DFT results

ordered Zr0.25Ti0.75O2 [P2/m], -2% isotropic strain within the (010) plane / r2SCAN / volume per atom 11 Å³/atom
antifluorite magnesium plumbide / CHGNet 0.3.0 (machine-learned potential) / longitudinal wave speed c_L in a polycrystal 2.489 km/s / transverse wave speed c_T in a polycrystalline solid 0.407 km/s / elastic Debye temperature θ_D 45.68 K; vs measured: Debye temperature 275 K (from elastic constants, from measured elastic constants)
Sn2Ge2Se3Te [Pm], uniaxial strain ε = +0.8% along [010] / rev-vdW-DF2 / theoretical minimum direct band gap 0.509 eV
Y2GaAlO6 [P-6m2] / PBEsol / electron band mass 0.44 m_e
Hf5CuSn3 [P63/mcm], +2.4% uniaxial strain along [0001] / PBEsol / cell parameter a 8.438 Å / lattice parameter c 5.883 Å / density 12.01 g/cm3 / average nearest-neighbour interatomic distance 2.798 Å / smallest first-neighbour distance of hafnium 2.656 Å / d_max from Hf to its first coordination shell 3.126 Å; vs measured: unstrained Hf5CuSn3 (P63/mcm): a = 8.51 Å (X-ray powder diffraction)
RuNi7Si4 [P-3m1] / revPBE / E_f -0.5 eV per atom
NaSb [P6_3/mmc], wurtzite-type initial configuration / PBEsol / volume per atom 36 Å³/atom; vs measured: NaSb (P21/c): volume 29.80 Å³/atom (diffraction)
SnCSi14 [P-42m] / PET-OMat-S (machine-learned potential) (remark: without LO-TO splitting) / highest optical phonon frequency at Γ 610 cm^-1
stannite Cu2HgGeS4 [I-42m], uniaxial strain ε = +2.25% along [110] / r2SCAN / avg. transverse strain ε_T -0.729 %
ordered AlSe0.5S0.5 [P3m1] / PBE+D3(BJ) / relative energy vs. P-3m1 ordering 0.308 meV atom⁻¹
Ga2AlBN4 [Cm] / HSEsol / theoretical band gap 4.1 eV
SrO2 (strontium peroxide) [I4/mmm] / vdW-DF-cx / hole effective mass m_h* harmonically averaged over directions 2.451 m_e
CdTeMoO6, 2D form, +0.5% equibiaxial in-plane strain / PBE / IP 7.8 eV
TiHfCN [P4/mmm], uniaxial strain ε = +0.8% along [001] / PBEsol / lowest zone-center optical phonon frequency (negative if imaginary) 222.3 cm^-1
SnSiGe8C2 [Cm] / GFN1-xTB (tight binding) / N(E) within ~0.4 eV of E_F 0.352 states/eV per atom
Na5Mn2Ni5O12 [C2] / PBE+U / E_f -1.6 eV per atom
Pb3C2Ge [P3m1], +1.5% isotropic strain within the (0001) plane / MACE-MPA-0 (machine-learned potential) / elastic strain energy 1.654 meV atom⁻¹ / average of the two in-plane principal stresses (tension taken as positive) 0.723 GPa
In2Ga3Al3N8 [Pm] / PBEsol / volume per atom 12 Å³/atom
Sr2NiReO6 [Fm-3m] / PBEsol (remark: doubtful) / net magnetic moment μ 0.3 Bohr magnetons per atom
CoSi (cobalt monosilicide) [P6_3/mmc] / PBEsol / density 6.007 g/cm3 / average nearest-neighbour interatomic distance 2.295 Å / cell parameter a 3.342 Å / lattice parameter c 4.975 Å / d_min(Co–any atom) 2.295 Å; vs measured: CoSi (cubic, P213): density 6.6 g/cm³
Sc6Os7Ni16 [Fm-3m] / PBE / volume per atom 14 Å³/atom
Sc3InAl2N6 [P4mm], +0.8% isotropic strain within the (001) plane / PBE / elastic strain energy 1.446 meV atom⁻¹ / average of the two in-plane principal stresses (tension taken as positive) 2.615 GPa
MgSiO3 [C2/m] / PBEsol / arithmetic mean of the Voigt and Reuss shear moduli 69.52 GPa / E_VRH 183.7 GPa / Poisson's ratio (Voigt–Reuss–Hill average) 0.321 / longitudinal wave speed c_L in a polycrystal 8.519 km/s / transverse wave speed c_T in a polycrystalline solid 4.371 km/s; vs measured: MgSiO3 (Pbca): Poisson's ratio 0.215 (295 K, Voigt-Reuss-Hill average of measured elastic constants); MgSiO3 (bridgmanite, Pnma): transverse speed of sound 6.69 km/s; MgSiO3 (perovskite): shear modulus 175 GPa (aggregate average, Brillouin spectroscopy); MgSiO3 (perovskite, Pnma): longitudinal speed of sound 11.04 km/s (298 K, Brillouin scattering); MgSiO3 (phase not stated): Young's modulus 90 GPa (ceramic)
ordered Ge0.2Si0.8 [R3m], +1.5% isotropic strain within the (0001) plane / PBEsol / hole effective mass m_h* harmonically averaged over directions 0.203 m_e / elastic strain energy 5.697 meV atom⁻¹ / average of the two in-plane principal stresses (tension taken as positive) 2.965 GPa